Calculated properties

| formula | space group | system | method | remark | K_0 [GPa] | observed |
|---|---|---|---|---|---|---|
| cubic Ba2IrO6 | Fm-3m, No. 225 | - | MACE-MPA-0 (machine-learned potential) | - | 53 | - |
| rhombohedral LaAlO3 | R-3c, No. 167 | - | HSE06 | doubtful: the cell is unstable against strain in DFT | 198 | bulk modulus 177 GPa (rhombohedral perovskite, XRD) |
| cubic TiTcNiAl | F-43m, No. 216 | - | r²SCAN | - | 196 | - |
| monoclinic Sr2AuSbO6 | C2/m, No. 12 | on the lattice of Sr2AuBiO6 | r²SCAN | - | 90 | - |
| rhombohedral Y2C | R-3m, No. 166 | - | GGA-PBEsol | - | 63 | - |
| tetragonal MgHg3Te4 | P-4m2, No. 115 | - | r²SCAN | - | 39 | - |
| monoclinic Ta2Mo3 | C2/m, No. 12 | - | MACE-MPA-0 (machine-learned potential) | - | 290 | - |
| monoclinic PtSe2O8 | C2/m, No. 12 | - | r²SCAN+rVV10 | - | 26 | - |